Computed values

* Sr2Pd (space group Fm-3m): rev-vdW-DF2 G$_{H}$ 11.47 GPa, E$_{VRH}$ 30.49 GPa, C11 70.94 GPa, C12 9.21 GPa, C44 5.03 GPa, isotropic Poisson ratio (VRH) 0.329
* AgHgBiF$_{6}$ (space group P3): r2SCAN meta-GGA G$_{H}$ 23.81 GPa, E$_{VRH}$ 66.08 GPa, C11 136.2 GPa, C12 84.87 GPa, C13 79.35 GPa
* Ag$_{2}$ZrCl$_{6}$ (space group R$\bar{3}$): DFT-LDA G$_{H}$ 8.42 GPa, E$_{VRH}$ 23.03 GPa, C11 40.02 GPa, C12 24.22 GPa, C13 21.41 GPa
* SrCaPt$_{3}$Zn (space group R3m): MACE-MPA-0 (machine-learned potential) G$_{H}$ 38.05 GPa, E$_{VRH}$ 100.5 GPa, C11 160.8 GPa, C12 59.18 GPa, C13 60.29 GPa, C33 159.5 GPa
* RbKZn$_{2}$As$_{2}$ (space group P$\bar{3}$m1): PET-OMAD-S (machine-learned potential) G$_{H}$ 23.63 GPa, E$_{VRH}$ 57.99 GPa, C11 100.3 GPa, C12 28.53 GPa, C13 12.78 GPa, C33 42.94 GPa
* Sr$_{2}$PtO$_{4}$ (space group Cmmm): MACE-MPA-0 (machine-learned potential) G$_{H}$ 37.06 GPa, E$_{VRH}$ 96.84 GPa, isotropic Poisson ratio (VRH) 0.307, longitudinal wave speed c$_{L}$ in a polycrystal 4.685 km/s, transverse wave speed c$_{T}$ in a polycrystalline solid 2.474 km/s, elastic Debye temperature θ$_{D}$ 320.1 K
* AlAsO4 (space group F-43m): DFT (PBEsol) G$_{H}$ 31.26 GPa, E$_{VRH}$ 85.45 GPa, C11 128.5 GPa, C12 95.86 GPa, C44 48.27 GPa
* AlNbO$_{4}$ (space group F$\bar{4}$3m): DFT (PBEsol) G$_{H}$ 20.56 GPa, E$_{VRH}$ 57.54 GPa, C11 112.8 GPa, C12 86.45 GPa, C44 27.71 GPa
* CuInSe2 (space group P3m1): PET-OMAD-S (machine-learned potential) G$_{H}$ 18.56 GPa, E$_{VRH}$ 50.11 GPa, total energy with respect to the I$\bar{4}$2d structure 52.45 meV atom⁻¹, isotropic Poisson ratio (VRH) 0.350, longitudinal wave speed c$_{L}$ in a polycrystal 3.721 km/s, transverse wave speed c$_{T}$ in a polycrystalline solid 1.787 km/s [experiment: CuInSe2 (I-42d): shear modulus = 21.81 GPa (polycrystal, 295 K, from pulse-echo speeds of sound), Poisson's ratio = 0.35 (polycrystal, 295 K, from pulse-echo speeds of sound), longitudinal speed of sound = 4.143 km/s (polycrystal, 295 K, ultrasonic pulse-echo); CuInSe2 (chalcopyrite, I-42d): Young's modulus = 68.8 GPa (ultrasound); CuInSe2 (diamond-like, I-42d): transverse speed of sound = 2.1 km/s (literature experiment)]
* Ta2AsPO10 (space group P-4m2): SevenNet-0 (machine-learned potential) G$_{H}$ 60.49 GPa, E$_{VRH}$ 156.4 GPa, max. Γ phonon freq. (computed cell) 1048 cm⁻¹, isotropic Poisson ratio (VRH) 0.293, longitudinal wave speed c$_{L}$ in a polycrystal 5.953 km/s, transverse wave speed c$_{T}$ in a polycrystalline solid 3.221 km/s
* CoNi$_{2}$Ga (space group P4/mmm): MACE-MPA-0 (machine-learned potential) G$_{H}$ 75.00 GPa, E$_{VRH}$ 195.9 GPa, C11 208.9 GPa, C12 144.8 GPa, C13 139.1 GPa, C33 255.5 GPa
* LaAg$_{3}$Si$_{2}$ (space group Cmmm): PET-MAD-S 1.6 (machine-learned potential) G$_{H}$ 32.35 GPa, E$_{VRH}$ 86.71 GPa, isotropic Poisson ratio (VRH) 0.340, longitudinal wave speed c$_{L}$ in a polycrystal 4.259 km/s, transverse wave speed c$_{T}$ in a polycrystalline solid 2.096 km/s, elastic Debye temperature θ$_{D}$ 260.3 K
* RbHg$_{2}$InSe$_{4}$ (space group I222): DFT (PBEsol) G$_{H}$ 9.32 GPa, E$_{VRH}$ 23.81 GPa, isotropic Poisson ratio (VRH) 0.278, longitudinal wave speed c$_{L}$ in a polycrystal 2.227 km/s, transverse wave speed c$_{T}$ in a polycrystalline solid 1.235 km/s
* Na2AlGaS4 (space group I-4): PET-OMat-S (machine-learned potential) G$_{H}$ 13.30 GPa, E$_{VRH}$ 35.53 GPa, C11 73.27 GPa, C12 26.58 GPa, C13 32.13 GPa, C33 31.91 GPa
* Sc$_{2}$Ti$_{4}$C$_{3}$ (space group C2/m): PET-MAD-S 1.6 (machine-learned potential) G$_{H}$ 71.58 GPa, E$_{VRH}$ 177.7 GPa, isotropic Poisson ratio (VRH) 0.241, longitudinal wave speed c$_{L}$ in a polycrystal 7.225 km/s, transverse wave speed c$_{T}$ in a polycrystalline solid 4.220 km/s, elastic Debye temperature θ$_{D}$ 570.5 K
* Ba$_{2}$TiTaO$_{6}$ (space group Fm$\bar{3}$m): PET-OMAD-S (machine-learned potential) G$_{H}$ 104.4 GPa, E$_{VRH}$ 259.7 GPa, C11 316.4 GPa, C12 95.00 GPa, C44 100.4 GPa, isotropic Poisson ratio (VRH) 0.244
* CaY2GeO6 (space group R-3): PET-OMat-S (machine-learned potential) G$_{H}$ 64.97 GPa, E$_{VRH}$ 163.3 GPa, C11 248.2 GPa, C12 93.71 GPa, C13 35.66 GPa, C33 199.7 GPa
* Li$_{5}$Zn$_{4}$ (space group P$\bar{3}$m1): MACE-MPA-0 (machine-learned potential) G$_{H}$ 24.17 GPa, E$_{VRH}$ 59.62 GPa, C11 85.90 GPa, C12 22.66 GPa, C13 11.73 GPa, C33 73.69 GPa
* KSrBi (space group F-43m): PET-OMat-S (machine-learned potential) G$_{H}$ 8.07 GPa, E$_{VRH}$ 21.15 GPa, C11 32.35 GPa, C12 11.67 GPa, C44 6.83 GPa, isotropic Poisson ratio (VRH) 0.310
* SnGeBi$_{2}$S$_{5}$ (space group R3m): rVV10 G$_{H}$ 14.56 GPa, E$_{VRH}$ 38.53 GPa, C11 68.31 GPa, C12 34.02 GPa, C13 24.35 GPa, C33 40.83 GPa
* Pb2HfTiSe6 (space group P-1): DFT (PBEsol) G$_{H}$ 14.18 GPa, E$_{VRH}$ 37.11 GPa, max. Γ phonon freq. (computed cell) 274.1 cm⁻¹, isotropic Poisson ratio (VRH) 0.308, longitudinal wave speed c$_{L}$ in a polycrystal 2.653 km/s, transverse wave speed c$_{T}$ in a polycrystalline solid 1.396 km/s
* Ga$_{4}$PAsSb$_{2}$ (space group I$\bar{4}$): PET-MAD-S 1.6 (machine-learned potential) G$_{H}$ 37.06 GPa, E$_{VRH}$ 91.85 GPa, C11 93.45 GPa, C12 40.89 GPa, C13 42.03 GPa, C33 91.15 GPa
* MgYSn2 (space group P4/mmm): MACE-MPA-0 (machine-learned potential) G$_{H}$ 25.24 GPa, E$_{VRH}$ 65.65 GPa, C11 70.87 GPa, C12 44.27 GPa, C13 40.35 GPa, C33 108.4 GPa
* chalcopyrite AuInTe$_{2}$: PET-OMat-S (machine-learned potential) G$_{H}$ 15.27 GPa, E$_{VRH}$ 40.87 GPa, C11 54.09 GPa, C12 35.59 GPa, C13 36.43 GPa, C33 55.03 GPa